{"compound": "platinum dibismuthide", "space_group": "Pbca, no. 61", "method": "r2SCAN+rVV10", "remark": "metallic, and in good metals electrons carry most of the heat", "K/G": 2.55, "longitudinal wave velocity [km s⁻¹]": 3.33, "transverse elastic wave velocity v_t [km s⁻¹]": 1.69, "average speed of sound [km s⁻¹]": 1.90, "Debye temperature [K]": 191, "κ_min [W m-1 K-1]": 0.43, "lab value": "PtBi2 (cubic beta phase, Pa-3): Debye temperature 199 K (single crystal, calorimetric, relaxation calorimetry)"}
{"compound": "Nb₂RuTe₄", "space_group": "C2/m, no. 12", "method": "r2SCAN", "remark": "metallic, and in good metals electrons carry most of the heat", "K/G": 1.82, "longitudinal wave velocity [km s⁻¹]": 4.34, "transverse elastic wave velocity v_t [km s⁻¹]": 2.44, "average speed of sound [km s⁻¹]": 2.72, "Debye temperature [K]": 284, "κ_min [W m-1 K-1]": 0.63}
{"compound": "Rh₂AuGa₂", "space_group": "P4/mbm, no. 127", "method": "r2SCAN", "remark": "metallic, and in good metals electrons carry most of the heat", "K/G": 3.86, "longitudinal wave velocity [km s⁻¹]": 4.48, "transverse elastic wave velocity v_t [km s⁻¹]": 1.97, "average speed of sound [km s⁻¹]": 2.22, "Debye temperature [K]": 269, "κ_min [W m-1 K-1]": 0.78}
{"compound": "magnesium dititanate", "space_group": "C2/c, no. 15", "method": "r2SCAN", "K/G": 1.99, "longitudinal wave velocity [km s⁻¹]": 8.66, "transverse elastic wave velocity v_t [km s⁻¹]": 4.75, "average speed of sound [km s⁻¹]": 5.29, "Debye temperature [K]": 719, "κ_min [W m-1 K-1]": 2.1}
{"compound": "La₄PtTe₂S", "space_group": "P2/m, no. 10", "method": "r2SCAN+rVV10", "remark": "metallic, and in good metals electrons carry most of the heat", "K/G": 2.24, "longitudinal wave velocity [km s⁻¹]": 3.81, "transverse elastic wave velocity v_t [km s⁻¹]": 2.02, "average speed of sound [km s⁻¹]": 2.25, "Debye temperature [K]": 215, "κ_min [W m-1 K-1]": 0.45}
{"compound": "BaSr₂Zn₂", "space_group": "P4/mbm, no. 127", "method": "r2SCAN", "remark": "metallic, and in good metals electrons carry most of the heat", "K/G": 1.87, "longitudinal wave velocity [km s⁻¹]": 2.93, "transverse elastic wave velocity v_t [km s⁻¹]": 1.64, "average speed of sound [km s⁻¹]": 1.83, "Debye temperature [K]": 164, "κ_min [W m-1 K-1]": 0.31}
{"compound": "C14H11CdClN4S", "space_group": "P-1", "method": "r2SCAN+rVV10", "K/G": 3.80, "longitudinal wave velocity [km s⁻¹]": 3.15, "transverse elastic wave velocity v_t [km s⁻¹]": 1.39, "average speed of sound [km s⁻¹]": 1.57, "Debye temperature [K]": 209, "κ_min [W m-1 K-1]": 0.66}
{"compound": "Ba₃MoO₆", "space_group": "P2₁/c, no. 14", "method": "r2SCAN", "K/G": 3.37, "longitudinal wave velocity [km s⁻¹]": 4.91, "transverse elastic wave velocity v_t [km s⁻¹]": 2.27, "average speed of sound [km s⁻¹]": 2.55, "Debye temperature [K]": 296, "κ_min [W m-1 K-1]": 0.80}
{"compound": "ZrCo₆Ge₆", "space_group": "P6/mmm, no. 191", "method": "r2SCAN", "remark": "metallic, and in good metals electrons carry most of the heat", "K/G": 1.72, "longitudinal wave velocity [km s⁻¹]": 6.21, "transverse elastic wave velocity v_t [km s⁻¹]": 3.55, "average speed of sound [km s⁻¹]": 3.95, "Debye temperature [K]": 501, "κ_min [W m-1 K-1]": 1.3}
{"compound": "lutetium carbodiimide", "space_group": "R32, no. 155", "method": "r2SCAN", "K/G": 3.13, "longitudinal wave velocity [km s⁻¹]": 5.22, "transverse elastic wave velocity v_t [km s⁻¹]": 2.47, "average speed of sound [km s⁻¹]": 2.78, "Debye temperature [K]": 334, "κ_min [W m-1 K-1]": 0.92}
{"compound": "Sc₄AsTe₃", "space_group": "I4/mmm, no. 139", "method": "r2SCAN", "remark": "metallic, and in good metals electrons carry most of the heat", "K/G": 1.79, "longitudinal wave velocity [km s⁻¹]": 4.71, "transverse elastic wave velocity v_t [km s⁻¹]": 2.66, "average speed of sound [km s⁻¹]": 2.96, "Debye temperature [K]": 304, "κ_min [W m-1 K-1]": 0.66}
{"compound": "PdP2S6", "space_group": "C2", "method": "r2SCAN+rVV10", "K/G": 1.69, "longitudinal wave velocity [km s⁻¹]": 4.08, "transverse elastic wave velocity v_t [km s⁻¹]": 2.35, "average speed of sound [km s⁻¹]": 2.60, "Debye temperature [K]": 282, "κ_min [W m-1 K-1]": 0.64}
{"compound": "BiCoRuO₆", "space_group": "P312, no. 149", "method": "r2SCAN+U", "remark": "metallic, and in good metals electrons carry most of the heat", "K/G": 1.82, "longitudinal wave velocity [km s⁻¹]": 5.62, "transverse elastic wave velocity v_t [km s⁻¹]": 3.16, "average speed of sound [km s⁻¹]": 3.52, "Debye temperature [K]": 463, "κ_min [W m-1 K-1]": 1.3}
{"compound": "ordered Sr₀.₂₅Ca₀.₇₅Rh₂", "space_group": "R3m, no. 160", "method": "r2SCAN", "remark": "metallic, and in good metals electrons carry most of the heat", "K/G": 2.84, "longitudinal wave velocity [km s⁻¹]": 4.92, "transverse elastic wave velocity v_t [km s⁻¹]": 2.41, "average speed of sound [km s⁻¹]": 2.70, "Debye temperature [K]": 307, "κ_min [W m-1 K-1]": 0.79}
{"compound": "Sc₃Pd₂Si₃", "space_group": "Cmcm, no. 63", "method": "r2SCAN", "remark": "metallic, and in good metals electrons carry most of the heat", "K/G": 1.93, "longitudinal wave velocity [km s⁻¹]": 6.36, "transverse elastic wave velocity v_t [km s⁻¹]": 3.52, "average speed of sound [km s⁻¹]": 3.92, "Debye temperature [K]": 454, "κ_min [W m-1 K-1]": 1.1}
{"compound": "half-Heusler LiCdAs", "space_group": "F4̄3m, no. 216", "method": "r2SCAN", "K/G": 1.55, "longitudinal wave velocity [km s⁻¹]": 4.33, "transverse elastic wave velocity v_t [km s⁻¹]": 2.55, "average speed of sound [km s⁻¹]": 2.82, "Debye temperature [K]": 307, "κ_min [W m-1 K-1]": 0.70}
{"compound": "SrLaAgTe₂Se", "space_group": "Cmcm, no. 63", "method": "r2SCAN+rVV10", "K/G": 1.90, "longitudinal wave velocity [km s⁻¹]": 3.51, "transverse elastic wave velocity v_t [km s⁻¹]": 1.95, "average speed of sound [km s⁻¹]": 2.17, "Debye temperature [K]": 207, "κ_min [W m-1 K-1]": 0.42}
{"compound": "Ti₂Co₂Pd", "space_group": "P4/mbm, no. 127", "method": "r2SCAN", "remark": "metallic, and in good metals electrons carry most of the heat", "K/G": 2.32, "longitudinal wave velocity [km s⁻¹]": 5.78, "transverse elastic wave velocity v_t [km s⁻¹]": 3.03, "average speed of sound [km s⁻¹]": 3.39, "Debye temperature [K]": 423, "κ_min [W m-1 K-1]": 1.2}
{"compound": "FePd₃Al₄", "space_group": "P4/mmm, no. 123", "method": "r2SCAN", "remark": "metallic, and in good metals electrons carry most of the heat", "K/G": 2.19, "longitudinal wave velocity [km s⁻¹]": 5.89, "transverse elastic wave velocity v_t [km s⁻¹]": 3.13, "average speed of sound [km s⁻¹]": 3.50, "Debye temperature [K]": 436, "κ_min [W m-1 K-1]": 1.2}
{"compound": "MnSnS₄", "space_group": "P2/m, no. 10", "method": "r2SCAN+rVV10", "K/G": 1.62, "longitudinal wave velocity [km s⁻¹]": 4.13, "transverse elastic wave velocity v_t [km s⁻¹]": 2.41, "average speed of sound [km s⁻¹]": 2.67, "Debye temperature [K]": 289, "κ_min [W m-1 K-1]": 0.66}
{"compound": "V₂MoSi", "space_group": "Ama2, no. 40", "method": "r2SCAN", "remark": "metallic, and in good metals electrons carry most of the heat", "K/G": 1.75, "longitudinal wave velocity [km s⁻¹]": 7.57, "transverse elastic wave velocity v_t [km s⁻¹]": 4.31, "average speed of sound [km s⁻¹]": 4.79, "Debye temperature [K]": 602, "κ_min [W m-1 K-1]": 1.6}
{"compound": "La3HfBi5", "space_group": "P63/mcm", "method": "r2SCAN+rVV10", "remark": "metallic, and in good metals electrons carry most of the heat", "K/G": 1.85, "longitudinal wave velocity [km s⁻¹]": 3.22, "transverse elastic wave velocity v_t [km s⁻¹]": 1.80, "average speed of sound [km s⁻¹]": 2.01, "Debye temperature [K]": 192, "κ_min [W m-1 K-1]": 0.39}
{"compound": "La₂Ir₂Te", "space_group": "P6₃/mmc, no. 194", "method": "r2SCAN+rVV10", "remark": "metallic, and in good metals electrons carry most of the heat", "K/G": 2.81, "longitudinal wave velocity [km s⁻¹]": 3.85, "transverse elastic wave velocity v_t [km s⁻¹]": 1.89, "average speed of sound [km s⁻¹]": 2.12, "Debye temperature [K]": 210, "κ_min [W m-1 K-1]": 0.47}
{"compound": "Mg₇Ga₄", "space_group": "P6̄m2, no. 187", "method": "r2SCAN", "remark": "metallic, and in good metals electrons carry most of the heat", "K/G": 1.63, "longitudinal wave velocity [km s⁻¹]": 5.26, "transverse elastic wave velocity v_t [km s⁻¹]": 3.06, "average speed of sound [km s⁻¹]": 3.39, "Debye temperature [K]": 372, "κ_min [W m-1 K-1]": 0.86}